{"compound": "Al₁₃Fe₃", "space_group": "#161", "method": "r2SCAN", "G [GPa]": 73, "Young's modulus of elasticity [GPa]": 185}
{"compound": "Ti2CN", "space_group": "P4/nmm", "method": "r2SCAN", "G [GPa]": 212, "Young's modulus of elasticity [GPa]": 508, "observed": "Ti2CN (alloy, Fm-3m): Young's modulus = 430 GPa (sound velocity)"}
{"compound": "RhErS₃", "space_group": "#62", "method": "r2SCAN", "G [GPa]": 57, "Young's modulus of elasticity [GPa]": 144}
{"compound": "Ga₂MgSb₂Te", "space_group": "#44", "method": "r2SCAN+rVV10", "G [GPa]": 24, "Young's modulus of elasticity [GPa]": 61}
{"compound": "In₂Ta₃C₂", "space_group": "#194", "method": "r2SCAN", "G [GPa]": 102, "Young's modulus of elasticity [GPa]": 255}
{"compound": "Ni(NO₃)₂ (nickel nitrate)", "space_group": "#148", "method": "r2SCAN+U+rVV10", "G [GPa]": 20, "Young's modulus of elasticity [GPa]": 51}
{"compound": "CrZrNb10Te16", "space_group": "Pm", "method": "r2SCAN", "G [GPa]": 33, "Young's modulus of elasticity [GPa]": 83}
{"compound": "AlCrSbO6", "space_group": "P42nm", "method": "r2SCAN+U", "G [GPa]": 111, "Young's modulus of elasticity [GPa]": 288}